Formula; Symmetry; Case; experiment; Theory; Remark; top zone-centre optical mode [cm-1]
CV2; P-3m1; -; -; AM05; without LO-TO splitting; 706
H5I2N; Imm2; -; -; HSE06+D3; without LO-TO splitting; 3298
B2InP3; P3m1; -; -; HSE06; without LO-TO splitting; 848
SC16 gallium monoarsenide; Pa-3; +1% uniaxial strain along [001]; unstrained GaAs (F-43m): highest zone-centre phonon = 269 cm⁻¹ (far-infrared ellipsometry); PBEsol; without LO-TO splitting; 247